Computed values

Calculations on Zr6ON5 (C2/m) with r2SCANh yield a V/N of 12.0 Å^3/atom.
With r2SCAN meta-GGA, we obtain for DyMnOs (Cmcm) a density ρ of 12.65 g/cc, an energy above the convex hull of competing phases of -49 meV atom⁻¹ and an electronic DOS g(EF) of 0.81 per eV per atom.
Calculations on distorted perovskite CaHfS₃ with r2SCAN meta-GGA yield an enthalpy of formation of -2.04 eV atom⁻¹.
With r2SCAN+rVV10, we obtain for ZrVGe (I4/mmm) a V/N of 17.0 Å^3/atom.
With r2SCAN meta-GGA, we obtain for the SrZnOSe (202̄1) surface (P6₃mc) a surface energy of 0.67 J/m2.
With r2SCAN meta-GGA, we obtain for the Zr₂NbC₃ (010) surface (Pnma) a surface energy of 1.56 J/m2.
Calculations on Mo3N2 (R-3m) with DFT (PBEsol) yield a B0 of 347 GPa.
With r2SCAN meta-GGA, we obtain for KPrSiSe₄ (P2₁) a density ρ of 4.21 g/cc and an energy above the convex hull of competing phases of -43 meV atom⁻¹. Measurements on KPrSiSe4 (monoclinic) find a density of 4.357 g/cm³ (single crystal, calculated from X-ray cell).
Calculations on Ba₈Bi₁₅SbO₄₈ (P312) with r2SCAN meta-GGA yield a magnetic moment of 0.00 μ_B/atom.
Calculations on the Ca₆MoO₈ (001) surface (Fm3̄m) with r2SCAN+U (remark: with the H2O split) yield a H₂O adsorption energy at a metal or metalloid cation site of -1.02 eV and a H₂O adsorption energy minus NH₃ adsorption energy on a metal/metalloid cation of -0.32 eV.
Calculations on NaZn₄As₃ (R3̄m) with r2SCAN meta-GGA yield a V/N of 20.2 Å^3/atom. In experiments on it, the volume is 20.61 Å³/atom (200 K, diffraction).
Calculations on BaMg₅Sb₄ (P3̄m1) with r2SCAN+rVV10 yield a density ρ of 4.27 g/cc, an energy above the convex hull of competing phases of 12 meV atom⁻¹ and a cohesive energy per atom of 2.96 eV atom⁻¹.